formula & symmetry & case & method & remark & result & observed \\
\hline
La$_{2}$CoNiCu$_{2}$Si$_{4}$ & P4mm, no. 99 & under biaxial strain of -1.5% in the (110) plane & PET-OMat-S (machine-learned potential) & - & volume 16.4 Å3/atom & - \\
ZrTi$_{4}$Ir & C2/m, no. 12 & under biaxial strain of +0.75% in the (001) plane & PBEsol+DMFT & - & maximum long-time d-shell magnetic moment in the paramagnetic phase 0.197 μB; max. instantaneous d moment 1.663 μB; m*/m$_{band}$ 1.185 & - \\
Ga$_{2}$Al$_{3}$P$_{5}$ & R3m, no. 160 & - & LDA & - & computed band gap 1.47 eV & - \\
1T-VTe2 & P-3m1 & spins ferromagnetic & MS-PBEl & - & total magnetic moment per atom 0.44 μB per atom & - \\
HfTiPd$_{2}$Ge$_{4}$ & P4mm, no. 99 & at the lattice parameters of HfTiNi$_{2}$Ge$_{4}$ & HSE06 & - & computed band gap 0.00 eV & - \\
IrCo$_{3}$Ni & Imm2, no. 44 & - & r2SCAN & doubtful: it includes the strain energy of another functional's geometry & formation energy from the elements 0.06 eV per atom & - \\
DyInSe$_{2}$ & R$\bar{3}$m, no. 166 & - & MACE-MPA-0 (machine-learned potential) & - & second-order elastic constant C$_{44}$ 20.07 GPa; VRH Poisson's ratio 0.226; longitudinal sound velocity v$_{l}$ (polycrystalline) 3.138 km/s; isotropic aggregate V$_{S}$ 1.867 km/s; Θ$_{D}$ (elastic) 199.7 K & - \\
Ba$_{2}$ZnGa & Imm2, no. 44 & - & r2SCAN & - & avg. Fermi velocity v$_{F}$ 3.819 10⁵ m/s & - \\
β-HgS & - & under uniaxial strain of -2.4% in the [111] direction & rSCAN & - & computed band gap 0.00 eV & HgS (F-43m): optical gap 0.54 eV (film, absorption edge from transmission and reflection) \\
HfTi$_{3}$O$_{8}$ & Cm, no. 8 & - & r2SCAN & - & average electron effective mass 0.75 m₀ & - \\
TiSi$_{3}$NbC$_{5}$ & P3m1, no. 156 & under uniaxial strain of +0.5% in the [0001] direction & PBEsol & - & volume 11.6 Å3/atom & - \\
B11 TiAu & - & under uniaxial strain of -1.6% in the [001] direction & PBEsol & - & volume 16.4 Å3/atom & unstrained TiAu (Pm-3m): volume 17.23 Å³/atom (diffraction) \\
Na$_{6}$CdSn$_{2}$ & C2/m, no. 12 & - & MACE-MPA-0 (machine-learned potential) & - & lowest Γ-point phonon frequency excluding acoustic modes (imaginary reported as negative) 37.57 cm⁻¹ & - \\
NiFe$_{6}$Ge$_{6}$ & Immm, no. 71 & - & r2SCAN & - & D$_{calc}$ 7.874 g cm⁻³; mean nearest-neighbour (NN) spacing 2.497 Å; unit-cell parameter a 5.026 Å; b lattice parameter 8.055 Å; c-axis length 8.642 Å; average nearest-neighbor distance at the 20-coordinate Ni site 3.051 Å & - \\
LaGaAsBi & C222$_{1}$, no. 20 & - & PET-OMat-S (machine-learned potential) & - & volume 27.1 Å3/atom & - \\
Ba$_{3}$P$_{2}$O$_{2}$Se$_{6}$ & P$\bar{3}$m1, no. 164 & at the lattice parameters of Ba$_{3}$P$_{2}$O$_{2}$S$_{6}$ & HSE06 & - & computed minimum direct energy gap 1.647 eV & - \\